{"formula": "Ti8Ir4PtAu3Zn2", "sg": "Amm2", "case": "(001) surface, slab: large", "xc": "learned potential, on a structure that it relaxed and DFT didn't", "ML-potential ΔE_ads(CO) on the ML-relaxed, not DFT-relaxed, structure [eV]": -0.51, "ML-potential ΔE_ads(H₂O) on the ML-relaxed, not DFT-relaxed, structure [eV]": -0.22, "ΔΔE_ads(CO − H₂O) (relaxed and evaluated with the same ML potential, not DFT-relaxed) [eV]": -0.29}
{"formula": "Co2B", "sg": "I4/mcm", "xc": "r2SCAN", "density [g cm⁻³]": 8.29, "formation energy with respect to competing phases [meV per atom]": 8, "atomization energy per atom [eV per atom]": 5.37, "D(EF) [per eV per atom]": 0.40, "experiment": "density = 8.05 g/cm³ (tetragonal)"}
{"formula": "FeIr(BO₃)₂", "sg": "#148", "xc": "r²SCAN+U", "theoretical smallest valence-to-conduction band separation at the same k-point [eV]": 1.08}
{"formula": "Ta₃In₂C₂(0001) surface", "sg": "#164", "case": "slab: large", "xc": "RPBE", "RPBE-calculated adsorption energy E_ads for CO [eV]": -0.01}
{"formula": "KCu₄Se₃(102) surface", "sg": "#123", "xc": "r2SCAN", "E_surf [J/m2]": 0.2}
{"formula": "TaVO₅", "sg": "#62", "xc": "HSE06", "theoretical smallest valence-to-conduction band separation at the same k-point [eV]": 3.58, "theoretical band gap including spin-orbit coupling [eV]": 3.55}
{"formula": "HgBeTe₂", "sg": "#122", "xc": "r²SCAN+rVV10", "atomic volume [Å³ per atom]": 28}
{"formula": "Sr₃AsI₃(310) surface", "sg": "#214", "xc": "r2SCAN", "E_surf [J/m2]": 0.3}
{"formula": "Sc3NbN4", "sg": "P63/mmc", "xc": "r2SCAN", "compression modulus [GPa]": 246}
{"formula": "LiCuSnTe₂", "sg": "#62", "xc": "r²SCAN+rVV10", "theoretical band gap [eV]": 0.9}
{"formula": "Th₃GeSi₄", "sg": "#43", "xc": "HSE06", "density [g cm⁻³]": 8.24}
{"formula": "SiTeS", "sg": "#14", "xc": "HSE06+D3", "ΔEf [eV per atom]": -0.4}
{"formula": "Ca₅AlSiSb", "sg": "#46", "xc": "r2SCAN", "shear modulus [GPa]": 25, "Young's modulus E [GPa]": 61}
{"formula": "V₃CS(010) surface", "sg": "#63", "xc": "r2SCAN", "E_surf [J/m2]": 1.2}
{"formula": "HfSn₃O₈", "sg": "#47", "xc": "r2SCAN", "ΔEf [eV per atom]": -2.3}
{"formula": "rock-salt CaO", "sg": "Fm-3m", "xc": "r2SCAN", "density [g cm⁻³]": 3.38, "formation energy with respect to competing phases [meV per atom]": -965, "atomization energy per atom [eV per atom]": 5.68, "experiment": "density = 3.35 g/cm³ (theoretical density), cohesive energy = 5.47 eV per atom (with the zero-point motion left in, extrapolated to 0 K, from enthalpies of formation and atomisation)"}
{"formula": "Sc₆IrO₁₂", "sg": "#148", "xc": "r2SCAN", "shear modulus [GPa]": 77, "Young's modulus E [GPa]": 201}
{"formula": "K2Sc12Ge3PS11", "sg": "P1", "xc": "r2SCAN", "shear modulus [GPa]": 39, "Young's modulus E [GPa]": 95}
{"formula": "Ta₄SbSe₂", "sg": "#139", "xc": "r²SCAN+D4", "ΔEf [eV per atom]": -0.2}
{"formula": "Mn2Ru3Sn", "sg": "P-3m1", "xc": "r2SCAN", "atomic volume [Å³ per atom]": 14}
{"formula": "Zr₄Mn₃Fe₃CoRu", "sg": "#156", "xc": "r2SCAN", "atomic volume [Å³ per atom]": 16}
{"formula": "Nd₂(C₂H₁₀N₂)(SO₄)₄(011̄) surface", "sg": "#2", "xc": "r²SCAN+rVV10", "remark": "4f levels left out", "χ (semilocal DFT) [eV]": 1.65, "IE (semilocal DFT) [eV]": 8.04}
{"formula": "BaSrTiO₄", "sg": "#62", "case": "lanthanum substituting for strontium", "xc": "a hydrogen-like model (on r²SCAN's band mass)", "remark": "a hydrogen-like estimate", "defect donor level below the conduction band edge [eV]": 0.00, "distance of the deepest charge transition level from the closer band edge [eV]": 0.00}
{"formula": "ZnZr(PO₄)₂", "sg": "#119", "xc": "PBE0", "magnetic moment per atom [μ_B/atom]": 0.0}
{"formula": "post-perovskite NaIrO₃", "xc": "r2SCAN", "atomic volume [Å³ per atom]": 11}
{"formula": "Ca8Y2Ni16GeSi3", "sg": "P21/c", "case": "(100) surface", "xc": "RPBE", "remark": "on the CaNi side of (100), next to Ca, Ni and Y", "RPBE energy barrier for N₂ dissociation from the molecularly adsorbed state [eV]": 0.76, "N₂ dissociation TS energy (RPBE) [eV]": -0.05}
{"formula": "NdRu₂P₂", "sg": "#139", "xc": "r2SCAN", "shear modulus [GPa]": 65, "Young's modulus E [GPa]": 158}
{"formula": "AcRhSi3", "sg": "I4mm", "xc": "PBEsol", "atomic volume [Å³ per atom]": 18}
{"formula": "HgW₂Se₂S₂", "sg": "#194", "xc": "r2SCAN", "shear modulus [GPa]": 23, "Young's modulus E [GPa]": 57}
{"formula": "CaPtIn2", "sg": "Cmcm", "case": "neutral In vacancy", "xc": "r2SCAN", "net magnetic moment of the vacancy supercell relative to the pristine supercell [Bohr magnetons]": 0.00}
{"formula": "CsRb(SH)(SeH)", "sg": "#75", "xc": "r²SCAN+rVV10", "density [g cm⁻³]": 3.70, "formation energy with respect to competing phases [meV per atom]": 5, "atomization energy per atom [eV per atom]": 2.91}
{"formula": "PbLu₅Y₆O₁₈", "sg": "#6", "xc": "r2SCAN", "ΔEf [eV per atom]": -3.6}